Calculated properties

When SiC (P-6m2) is calculated with GGA-PBEsol, the atomic volume is 8.9 Å3/atom. In experiments on SiC (51-layer polytype, R3m), the volume is 10.34 Å³/atom (diffraction).

We ran PET-OMAD-S (machine-learned potential) on TaSiC2 (R3m) and found that its atomic volume is 12.2 Å3/atom.

When L12 Ni3Ge (Pm-3m) is calculated with MS2, the atomic volume is 10.9 Å3/atom.

We ran EAM (force field) on WCu (R-3m) and found that its atomic volume is 15.1 Å3/atom.

When AgCuMn2O4 (P6_3/mmc) is calculated with PBE+U, the atomic volume is 12.7 Å3/atom.

When Li3Co2VO6 (C2/m) is calculated with SevenNet-l3i5 (machine-learned potential), the atomic volume is 8.8 Å3/atom.

When HfTaN2 (P-6m2) (under uniaxial strain of +1% in the [0001] direction) is calculated with GGA-PBE, the atomic volume is 11.1 Å3/atom.

When Ni3Cu3Sn2 (Pmm2) (under uniaxial strain of +1.2% in the [001] direction) is calculated with SevenNet-0 (machine-learned potential), the atomic volume is 13.5 Å3/atom.